As1 Mn2 Na2 Sb1 (#99) | PBE (remark: not the ground state) | volume: 20.3 Å³/atom
Na6PBi (P-6m2), +0.75% biaxial strain in the (0001) plane | PBEsol (remark: without LO-TO splitting) | highest zone-center phonon frequency: 215 cm-1
Al1 In3 P4 (#215) | LDA | volume: 23.5 Å³/atom
ZnSnF6 (zinc hexafluorostannate) (#6), +1% biaxial strain in the (100) plane | HSE06@PBE | calculated band gap: 4.01 eV
Mo5 N8 Nb3 (#8), -0.8% uniaxial strain along [100] | PBE | lattice constant a: 9.908 Å | lattice constant b: 5.820 Å | lattice constant c: 5.740 Å | density: 8.736 g/cm³ | mean distance to the nearest neighbour: 2.187 Å | shortest distance from N to its first shell of neighbours: 2.177 Å
Cr2 Ge1 S6 Si1 (#146) | rVV10 (remark: not the ground state) | density: 3.366 g/cm³ | mean distance to the nearest neighbour: 2.272 Å | lattice constant a: 6.050 Å | lattice constant c: 18.54 Å | mean distance from the S site to its 3 nearest neighbours: 2.390 Å
Hg6 S3 Se1 Te2 (#157) | PET-OMAD-S (machine-learned potential) | formation energy: -0.14 eV/atom
Sr2N (strontium subnitride) (#166), +2.4% uniaxial strain along [0001], other dimensions held | WC | calculated band gap: 0.00 eV
Hg2 S1 Se1 (#156) | PBEsol | density: 7.803 g/cm³ | mean distance to the nearest neighbour: 2.579 Å | lattice constant a: 4.252 Å | lattice constant c: 6.963 Å | mean distance from the Hg site to its 4 nearest neighbours: 2.607 Å
tetragonal germania, -1% biaxial strain in the (001) plane | PBEsol | strain normal to the (001) plane: 0.656 %
ZrO2 (zirconium dioxide) (#14), on the lattice of TiO2 | PBEsol (remark: without LO-TO splitting) | highest zone-center phonon frequency: 836 cm-1; vs measured: unstrained ZrO2 (monoclinic, P21/c): highest zone-centre phonon 757 cm⁻¹ (highest Raman-active mode, Raman spectroscopy)
Al1 La1 O6 Sn1 Ti1 (#216), -3.6% uniaxial strain along [001] | PBEsol | density: 6.373 g/cm³ | mean distance to the nearest neighbour: 2.039 Å | shortest distance from Sn to its first shell of neighbours: 2.683 Å | longest distance from Sn to its first shell of neighbours: 2.746 Å | mean transverse strain: 1.141 %
Zr2Al (I4/mcm), +1.6% biaxial strain in the (001) plane | PET-OMat-S (machine-learned potential) | energy relative to the unstrained cell: 3.776 meV/atom | mean in-plane stress, positive in tension: 1.765 GPa
Co1 Hf5 Sn3 (#193) | PBEsol | density: 12.15 g/cm³ | mean distance to the nearest neighbour: 2.750 Å | lattice constant a: 8.510 Å | lattice constant c: 5.700 Å | mean distance from the Co site to its 8 nearest neighbours: 2.621 Å
Pb2SSe (P4/mmm), -2% uniaxial strain along [001] | PBEsol | lowest optical phonon at the zone centre (negative if imaginary): 12.69 cm⁻¹
Nb2O5 (niobium(V) oxide) (#11) | CHGNet 0.3.0+D3(BJ) (machine-learned potential) | volume: 12.5 Å³/atom; vs measured: Nb2O5 (C2/c): volume 11.91 Å³/atom (diffraction)
In1 O6 Sr2 Ta1 (#225) | HSE06@PBE | calculated band gap: 5.95 eV; vs measured: In1 O6 Sr2 Ta1 (P21/c): band gap 3.84 eV (powder, diffuse reflectance)
CuZnH2 (P4/mmm) | r2SCAN | density of states within about 0.2 eV of the Fermi level: 0.217 states/eV per atom | mean Fermi velocity: 9.232 10⁵ m/s
Mo1 Re1 S3 Se1 (#6), +3% biaxial strain in the (001) plane | r2SCAN | density of states within about 0.4 eV of the Fermi level: 0.426 states/eV per atom
As3 In4 P1 (#25) | r2SCAN | shear modulus (Hill average): 30.45 GPa | Young's modulus (Hill average): 78.27 GPa | Poisson's ratio (Hill average): 0.285 | Vickers hardness (empirical estimate): 4.598 GPa | longitudinal speed of sound in a polycrystal: 4.353 km/s
Co1 Cu2 Pt1 (#47) | WC | density of states within about 0.2 eV of the Fermi level: 1.127 states/eV per atom | mean Fermi velocity: 2.547 10⁵ m/s | spin polarisation near the Fermi level: -72.29 % | largest spin moment on one atom: 1.762 μB
Bi (Im-3m) | r2SCAN | bulk modulus: 55 GPa; vs measured: Bi (R-3m): bulk modulus 30.8 GPa (295 K, measured on polycrystal)
Li2 Nb1 O6 Ta1 (#148), +0.5% uniaxial strain along [11-20] | PBEsol | mean transverse strain: -0.108 %
In1 N7 Sc5 Y1 (#8), +1% biaxial strain in the (001) plane | PBEsol | lattice constant a: 10.78 Å | lattice constant b: 3.256 Å | lattice constant c: 9.605 Å | density: 5.218 g/cm³ | mean distance to the nearest neighbour: 2.229 Å | shortest distance from Y to its first shell of neighbours: 2.343 Å
WTaNbMo3 (Cmm2) | LDA | volume: 15.8 Å³/atom
Mg2 O5 Zn3 (#160) | PBEsol+D3 (remark: without LO-TO splitting) | highest zone-center phonon frequency: 651 cm-1
Co3 Pt1 Si2 Sn2 (#6) | PET-OMat-S (machine-learned potential) | formation energy: -0.22 eV/atom
Hf1 Se8 Ti2 Zr1 (#21), -2.25% biaxial strain in the (010) plane | r2SCAN | longest distance from Ti to its first shell of neighbours: 2.555 Å | strain normal to the (010) plane: 2.943 %
C1 Ca1 F1 K1 O3 (#187) | r2SCAN | calculated smallest direct gap: 4.977 eV
Sn2PbSi5 (P-42m) | LDA | density of states within about 0.2 eV of the Fermi level: 0.023 states/eV per atom | Poisson's ratio (Hill average): 0.235 | longitudinal speed of sound in a polycrystal: 5.114 km/s | transverse speed of sound in a polycrystal: 3.009 km/s | elastic Debye temperature: 341.9 K
Pb1 S1 Se1 Sn1 (#38), +0.8% uniaxial strain along [100] | r2SCAN+rVV10 | hole mass (harmonic mean over directions): 0.167 m_e
Ga1 O4 Tl1 Zn1 (#160), at 1.5 GPa | WC (remark: doubtful) | hole mass (harmonic mean over directions): 1.880 m_e